First-principles data

According to MS-B86bl, Mg$_{2}$FeO$_{4}$ in Cmmm, no. 65 (++− spin pattern) has a highest spin moment of any atom of 1.823 μB and a ΔE vs. the FM-start solution of -154.9 meV per Fe atom.
At the HSE06 level, MnPdSeS$_{3}$ in Cm, no. 8 (+1.6% uniaxial deformation along [010]) shows a highest spin moment of any atom of 3.579 μB.
In experiments on unstrained La2NiO4 (P42/ncm), the ordered moment is 1.7 μB (for Ni, roughly). According to HSE06, K2NiF4-type La$_{2}$NiO$_{4}$ (strained +5.4% in shear between [100] and [001]) (remark: not the ground state) has a highest spin moment of any atom of 1.716 μB.
At the rVV10 level, V$_{3}$Ru$_{2}$Fe$_{2}$ in C2/m, no. 12 (120° spin spiral) shows a highest spin moment of any atom of 1.580 μB.
According to PBEsol+SOC, MnRe2O8 in P-3m1 (+1.5% biaxial strain in the (0001) plane) (remark: not the ground state) has a highest spin moment of any atom of 4.371 μB and a maximum absolute local orbital moment of 0.016 μB.
At the PBEsol+SOC level, CoSnBr$_{6}$ in R$\bar{3}$, no. 148 shows a highest spin moment of any atom of 2.347 μB and a maximum absolute local orbital moment of 0.167 μB.
At the HSE06 level, MnZnF4 in P-1 (remark: not the ground state) shows a highest spin moment of any atom of 4.453 μB and a configurational energy (Pnc2 ordering taken as zero) of 1.148 meV atom⁻¹.
According to PBEsol+SOC, EuAgTeF in P4/nmm, no. 129 has a highest spin moment of any atom of 6.602 μB and a maximum absolute local orbital moment of 0.096 μB.
At the LDA level, ZnIrF6 in R-3 (remark: doubtful: the smearing may have much effect on the result) shows a highest spin moment of any atom of 0.554 μB.
At the HSE06 level, Mn2S3 in R-3c (-1% biaxial strain in the (0001) plane) shows a highest spin moment of any atom of 3.444 μB.
According to r2SCAN, CsUAuTe$_{3}$ in Cmcm, no. 63 has a highest spin moment of any atom of 2.271 μB.
At the LDA+U level, Cs$_{2}$RbMnO$_{4}$ in Imm2, no. 44 (++− spin pattern) shows a highest spin moment of any atom of 1.826 μB and a relative total energy (ferromagnetic start = 0) of 0.685 meV per Mn atom.
According to r²SCAN+D3(BJ), RuCuF$_{6}$ in P$\bar{3}$1c, no. 163 has a highest spin moment of any atom of 1.440 μB.
According to LDA+U, CuNiO$_{2}$ in C2/m, no. 12 (spin-parallel state) has a highest spin moment of any atom of 1.615 μB.
At the optB88-vdW level, VOI in P2/c, no. 13 shows a highest spin moment of any atom of 1.620 μB.
According to PBEsol+SOC, W$_{2}$Fe$_{3}$Si in P6$_{3}$/mmc, no. 194 (++− spin pattern) has a highest spin moment of any atom of 0.866 μB, a maximum absolute local orbital moment of 0.067 μB and a ΔE vs. the FM-start solution of 76.25 meV per Fe atom.
According to HISS, Hf$_{2}$MnSe$_{3}$S$_{3}$ in Cm, no. 8 has a highest spin moment of any atom of 3.905 μB.
According to r2SCAN, NaMnAsO$_{4}$ in I$\bar{4}$, no. 82 has a highest spin moment of any atom of 4.363 μB.
According to PBEsol, KMnBiCl$_{6}$ in P312, no. 149 (ferromagnetic configuration) has a highest spin moment of any atom of 4.407 μB.
At the r2SCAN level, Eu$_{2}$H$_{3}$Cl in P$\bar{3}$m1, no. 164 ((0001) in-plane biaxial strain of +2.4%) shows a highest spin moment of any atom of 6.773 μB, an energy difference ΔE with respect to the unstrained lattice of 5.942 meV atom⁻¹ and an average in-plane stress (σ$_{xx}$ + σ$_{yy}$)/2 (tensile > 0) of 2.432 GPa.
According to LDA+U, Cs$_{2}$FeBrF$_{6}$ in I4/mmm, no. 139 (ferromagnetic (110) planes stacked antiferromagnetically) has a highest spin moment of any atom of 4.200 μB and an energy relative to the ferromagnetically initialized state of -0.42 meV per Fe atom.
At the WC level, Sc4CoCu3 in P4/mmm (-3.6% biaxial strain in the (001) plane) (remark: doubtful) shows a highest spin moment of any atom of 0.409 μB.
At the r2SCAN level, LiMgFeO$_{3}$ in Imm2, no. 44 (+0.75% uniaxial deformation along [001]) shows a highest spin moment of any atom of 4.039 μB, an energy difference ΔE with respect to the unstrained lattice of 0.281 meV atom⁻¹ and an axial stress under uniaxial loading (tensile positive) of 1.849 GPa.
In the lab, SrMnSb2 (orthorhombic Pnma) shows an ordered moment of 3.8 μB (for Mn, neutron diffraction). At the LAK level, SrMnSb$_{2}$ in P4/nmm, no. 129 shows a highest spin moment of any atom of 4.149 μB.
According to rVV10, C$_{10}$H$_{2}$CuF$_{12}$O$_{4}$ in P$\bar{1}$, no. 2 (4 GPa) has a highest spin moment of any atom of 0.592 μB.
At the LDA+U level, CuSnO$_{2}$ in C2/m, no. 12 shows a highest spin moment of any atom of 0.000 μB.
At the HSE06 level, TiVCr$_{2}$N$_{4}$ in Pmm2, no. 25 (3 GPa) (remark: doubtful) shows a highest spin moment of any atom of 2.634 μB.
In experiments on RbMnSb (P4/nmm), the ordered moment is 4.22 μB (powder, for Mn, 9.9 K, neutron diffraction). According to PBEsol, RbMnSb in P4/nmm has a highest spin moment of any atom of 3.769 μB, a MAE (positive for easy axis) of 0.160 meV atom⁻¹, a magnetocrystalline anisotropy energy density (positive for an easy axis) of 0.859 MJ/m³ and a m$_{L}$ (most magnetic element) of 0.046 μB.
According to HSE06, LuMn$_{4}$Cu$_{3}$O$_{12}$ in Im$\bar{3}$, no. 204 (remark: doubtful) has a highest spin moment of any atom of 3.241 μB.
Measurements on unstrained TiMnO3 (R3c) find an ordered moment of 3.9 μB (for Mn, 2 K, neutron diffraction). According to LAK, LiNbO3-type TiMnO$_{3}$ ((0001) in-plane biaxial strain of -2.4%) has a highest spin moment of any atom of 4.404 μB.
According to DD-r²SCANH, ZnNi2Br6 in P-31m (on the lattice of CdNi2Br6) has a highest spin moment of any atom of 1.642 μB.
At the LDA level, Pb$_{2}$FeSbO$_{6}$ in Fm$\bar{3}$m, no. 225 (remark: not the ground state) shows a highest spin moment of any atom of 3.829 μB.